{"compound": "V2Ta3Si3B", "space_group": "P63/mcm, no. 193", "method": "r2SCAN", "modulus of rigidity [GPa]": 151, "Young's modulus E [GPa]": 371}
{"compound": "Os12Re12Hf5", "space_group": "I-43m, no. 217", "method": "r2SCAN", "modulus of rigidity [GPa]": 136, "Young's modulus E [GPa]": 358}
{"compound": "Mo4GaLiO8", "space_group": "F-43m, no. 216", "method": "r²SCAN+U", "modulus of rigidity [GPa]": 45, "Young's modulus E [GPa]": 121}
{"compound": "HfIn6Lu21N28", "space_group": "R-3, no. 148", "method": "r2SCAN", "modulus of rigidity [GPa]": 130, "Young's modulus E [GPa]": 317}
{"compound": "Ru6Ti5Sb3", "space_group": "R3m, no. 160", "method": "r2SCAN", "modulus of rigidity [GPa]": 76, "Young's modulus E [GPa]": 201}
{"compound": "Al5BeZn5Mg4Li4NaTe20", "space_group": "P1, no. 1", "method": "r2SCAN", "modulus of rigidity [GPa]": 16, "Young's modulus E [GPa]": 43}
{"compound": "Ni8WSb", "space_group": "R-3m, no. 166", "method": "r2SCAN", "modulus of rigidity [GPa]": 81, "Young's modulus E [GPa]": 215}
{"compound": "La7Ni8InO32", "space_group": "P1, no. 1", "method": "r²SCAN+U", "modulus of rigidity [GPa]": 46, "Young's modulus E [GPa]": 120}
{"compound": "CuScGe", "space_group": "P-62m, no. 189", "method": "r2SCAN", "modulus of rigidity [GPa]": 76, "Young's modulus E [GPa]": 186}
{"compound": "Bi8Rh7Zr8", "space_group": "F-43m, no. 216", "method": "r2SCAN", "modulus of rigidity [GPa]": 51, "Young's modulus E [GPa]": 135}
{"compound": "AlB2-type MgB2", "space_group": "P6/mmm, no. 191", "lab value": "shear modulus = 115.6 GPa (polycrystal, 295 K, resonant ultrasound spectroscopy), Young's modulus = 272.5 GPa (ceramic, resonant ultrasound spectroscopy)", "method": "PBEsol", "modulus of rigidity [GPa]": 123, "Young's modulus E [GPa]": 290}
{"compound": "Ta2Te3", "space_group": "C2/m, no. 12", "method": "r²SCAN+D4", "modulus of rigidity [GPa]": 24, "Young's modulus E [GPa]": 60}
{"compound": "BiInTi2", "space_group": "P4/nmm, no. 129", "method": "r2SCAN", "modulus of rigidity [GPa]": 14, "Young's modulus E [GPa]": 37}
{"compound": "CeRa2O4", "space_group": "I4/mmm, no. 139", "method": "r2SCAN", "modulus of rigidity [GPa]": 38, "Young's modulus E [GPa]": 101}
{"compound": "Mo3TiZn4O12", "space_group": "Cm, no. 8", "method": "r2SCAN", "modulus of rigidity [GPa]": 69, "Young's modulus E [GPa]": 183}
{"compound": "enargite-type Cu3PS4", "method": "r²SCAN+rVV10", "modulus of rigidity [GPa]": 39, "Young's modulus E [GPa]": 103}